Measurements on MgSiO3 (orthorhombic distorted perovskite, Pnma) find a bulk modulus of 251 GPa (single crystal, 300 K, single-crystal XRD in DAC).
Q: What does MACE-MPA-0 (machine-learned potential) give for MgSiO3 [C2/m]?
A: The bulk modulus B0 is 170 GPa.

As measured, ZnSr2N2 (I4/mmm) has a volume of 19.24 Å³/atom (diffraction).
Q: What does SevenNet-l3i5 (machine-learned potential) give for ZnSr2N2 [#69]?
A: The cell volume per atom is 19.4 Å³/atom.

Task: estimate the MEAM (force field) result for the (110) L10 FePt surface (film 3.8 angstroms in thickness).
Answer: E_surf 2.73 J/m2

Task: estimate the HSE result for the (010) surface of Ge2Sc2Se2Te3 [Cm] (8.5 Å film).
Answer: EA 3.51 eV

Task: estimate the rev-vdW-DF2 result for a 2D slab of VGe2As [#160] (2L).
Answer: cleavage energy Ecl 0.69 J/m2

Q: What does GGA-PBE give for a neutral missing Si atom (site 6 of 7) in W4VGe3Si7 [#8] (30-atom simulation cell)?
A: The D(E) averaged from about 0.4 eV below to about 0.4 eV above EF is 0.366 states/eV per atom.

Measurements on AlAgSe2 (I-42d) find a volume of 23.83 Å³/atom (diffraction).
Task: estimate the PET-OMAD-S (machine-learned potential) result for chalcopyrite AlAgSe2.
Answer: cell volume per atom 24.1 Å³/atom

Q: What does r²SCAN give for the (010) ZnCd2SeTe2 surface [#44] (film 4.4 angstroms in thickness)?
A: The E_surf is 0.26 J/m2.

Task: estimate the GGA-PBE result for Sc on the Al site (site 1 of 3) in Al2GaN3 [#47] (site fraction 1/16).
Answer: lattice parameter a 2.943 Å, cell length b 4.162 Å, c-axis lattice parameter 8.837 Å, mean distance between the dopant and its 6 nearest neighbours 2.173 Å and per-atom volume change ΔV/V0 1.567 %

Q: What does GGA-PBEsol give for the (11-20) ordered GaAs0.8Sb0.2 surface [#160] (film 8.3 angstroms in thickness)?
A: The E_vac − E_VBM is 4.82 eV.

Task: estimate the GGA-PBE result for the (110) Hf2CN surface [#123] (film 9.1 angstroms in thickness).
Answer: D(E) averaged from about 0.2 eV below to about 0.2 eV above EF 0.181 states/eV per atom

Task: estimate the GGA-PBE result for a neutral Sn vacancy in vacancy-ordered double perovskite Cs2SnCl6 [Fm-3m] (36-atom cell).
Answer: average outward displacement of the defect's nearest neighbors -0.377 Å and greatest distance moved by any host atom 1.952 Å